Simulation summary

beta-tin (I4₁/amd), under 3 GPa by PBEsol → volume 26 Å³ per atom [observed: Sn (I41/amd) at ambient pressure: volume = 27.06 Å³/atom (298 K, diffraction)]
silver aluminium sulfide (AgAlS₂) (P3m1) by PBE → volume 19 Å³ per atom [observed: volume = 18.14 Å³/atom (diffraction)]
indium phosphide (InP), under uniaxial strain of +2.4% in the [111] direction, other dimensions fixed by mBJ → hole mass (harmonic mean over directions) 0.241 m_e [observed: unstrained InP (F-43m): hole mass = 0.6 m_e (300 K)]
HfNiSi (F4̄3m) by LDA → bulk modulus 178 GPa
Ba₂InVO₆ (Fm3̄m) by r²SCAN → theoretical smallest direct gap 2.065 eV
HfMoC (P3m1) by PET-OMAD-S (machine-learned potential) → elastic constant C44 52.26 GPa, Poisson's ratio (Hill average) 0.333, longitudinal speed of sound in a polycrystal 5.157 km/s, transverse speed of sound in a polycrystal 2.579 km/s, elastic Debye temperature 359.3 K
In (I4/mmm), +0.5% biaxial strain in the (110) plane by r²SCAN (remark: doubtful) → energy relative to the unstrained cell 0.174 meV/atom
wurtzite boron phosphide (P6₃mc), under uniaxial strain of +2% in the [0001] direction by GFN1-xTB (tight binding) → energy relative to the unstrained cell 5.878 meV/atom, uniaxial stress, positive in tension 7.712 GPa
Li₅Zn₂ (R3̄m), keeping the Li₅Sn₂ lattice by PW91 → theoretical band gap 0.0 eV
CaMg2Sb2 (P-3m1) by HSE06@PBE → theoretical band gap 1.3 eV
rock-salt lithium bromide (Fm3̄m) by PBEsol → shear modulus (Hill average) 19.14 GPa, Young's modulus (Hill average) 47.08 GPa, elastic constant C11 53.13 GPa, elastic constant C12 16.94 GPa, elastic constant C44 19.88 GPa [observed: shear modulus = 15.06 GPa (rock salt, 295 K, Hill average of single-crystal elastic constants, ultrasonic pulse), Young's modulus = 37.67 GPa (NaCl structure, polycrystal, 298 K, Voigt-Reuss-Hill average of single-crystal constants, from single-crystal elastic constants), C11 = 39.37 GPa (NaCl structure, single crystal, 298 K, adiabatic, ultrasonic), C12 = 18.7 GPa (300 K), C44 = 19.1 GPa (single crystal, 298 K)]
smithsonite (ZnCO3) (R-3c) by HSE06@PBE → theoretical smallest direct gap 6.857 eV
rock-salt magnesium sulfide (Fm3̄m) by PBEsol → shear modulus (Hill average) 54.99 GPa, Young's modulus (Hill average) 133.6 GPa, elastic constant C11 153.0 GPa, elastic constant C12 40.53 GPa, elastic constant C44 54.16 GPa
ordered Si₀.₅Sn₀.₅ (P6̄m2), +2.25% (0001) biaxial strain by PET-OMat-S (machine-learned potential) → volume 29 Å³ per atom
W₇Ta (Pm3̄) by EAM (force field) → longitudinal speed of sound in a polycrystal 5.009 km/s, transverse speed of sound in a polycrystal 2.726 km/s, elastic Debye temperature 354.6 K
WMoB (P3m1), keeping the WMoC lattice by r²SCAN → resistivity from phonons at 300 K (in the basal plane) 12.93 μΩ cm, resistivity from phonons at 300 K (along c) 7.890 μΩ cm, electron-phonon coupling constant λ 0.337, electrons' mean free path at 300 K 10.22 nm
fluorite cerium dioxide, under uniaxial strain of -1% in the [111] direction by PBEsol → lattice constant a 5.393 Å, density 7.289 g/cm³, mean distance to the nearest neighbour 2.317 Å, shortest distance from Ce to its first shell of neighbours 2.317 Å, longest distance from Ce to its first shell of neighbours 2.341 Å, mean transverse strain 0.368 % [observed: unstrained CeO2 (Fm-3m): density = 7.28 g/cm³; unstrained CeO2 (cerianite, Fm-3m): a = 5.411 Å]
Sc₂InN₃ (I4/mmm), -0.75% (001) biaxial strain by r2SCAN+rVV10 → volume 12 Å³ per atom
SrAl₄ (I4/mmm), keeping the SrGa₄ lattice by PBEsol → resistivity times mean free path, ρλ (along c) 48.06 10⁻¹⁶ Ω m²
Rb2NaRhF6 (Fm-3m) by PBEsol → hole mass (harmonic mean over directions) 6.943 m_e
thallium bismuth telluride (TlBiTe₂) (R3̄m) by LAK (remark: doubtful: it includes the strain energy of another functional's geometry) → formation energy -0.2 eV per atom
RhRu₃ (P6̄m2) by PBEsol → elastic Debye temperature 537.9 K
CdIn2S4 (Fd-3m) by PBE → hole mass (harmonic mean over directions) 1.002 m_e [observed: hole mass = 0.3 m_e]
Ruddlesden-Popper Sr2TiO4 (I4/mmm), -0.5% uniaxial strain along [001] by rigid-ion Morse (force field) → energy relative to the unstrained cell 0.162 meV/atom, uniaxial stress, positive in tension -0.752 GPa
YPtP (F4̄3m) by r²SCAN → volume 21 Å³ per atom
delafossite copper gallium oxide, under 5 GPa by vdW-DF-cx (remark: without LO-TO splitting) → highest zone-center phonon frequency 718 cm⁻¹ [observed: CuGaO2 (rhombohedral delafossite, R-3m) at ambient pressure: highest zone-centre phonon = 729 cm⁻¹ (Raman spectroscopy)]
ZrTiW₂N₄ (I4̄m2) by PET-MAD-S 1.6 (machine-learned potential) → volume 10 Å³ per atom
ZrNi₂Si₂ (I4/mmm) by PBEsol → elastic constant C33 292.5 GPa, elastic constant C44 102.6 GPa, Poisson's ratio (Hill average) 0.296, longitudinal speed of sound in a polycrystal 6.784 km/s, transverse speed of sound in a polycrystal 3.651 km/s, elastic Debye temperature 510.6 K
cubic titanium carbide by MS2 → density of states within about 0.4 eV of the Fermi level 0.136 states/eV per atom
rock-salt potassium hydride by HSE06 → theoretical band gap 4.5 eV
ordered Rb₀.₅K₀.₅Cl (P4/mmm) by PBE → shear modulus (Hill average) 8.40 GPa, Young's modulus (Hill average) 21.34 GPa, highest zone-centre vibration of the computed cell 135.1 cm⁻¹, energy of mixing from KCl and RbCl in the Fm-3m structure 8.376 meV/atom, Poisson's ratio (Hill average) 0.270, longitudinal speed of sound in a polycrystal 3.391 km/s [observed: Rb0.5K0.5Cl (alloy, rock salt, Fm-3m): shear modulus = 8.34 GPa (300 K, Hill average from single-crystal constants, resonance), Poisson's ratio = 0.288 (300 K, Hill average from single-crystal constants, resonance), longitudinal speed of sound = 3.393 km/s (300 K, Hill average from single-crystal constants, resonance)]
fluorite-type AuIn₂, under 2 GPa by PBEsol → lattice constant a 6.476 Å, density 10.43 g/cm³, mean distance to the nearest neighbour 2.804 Å, shortest distance from In to its first shell of neighbours 2.804 Å, longest distance from In to its first shell of neighbours 2.804 Å, change in volume -2.622 % [observed: AuIn2 (CaF2 type, Fm-3m) at ambient pressure: a = 6.51 Å; AuIn2 (Fm-3m) at ambient pressure: density = 10.3 g/cm³]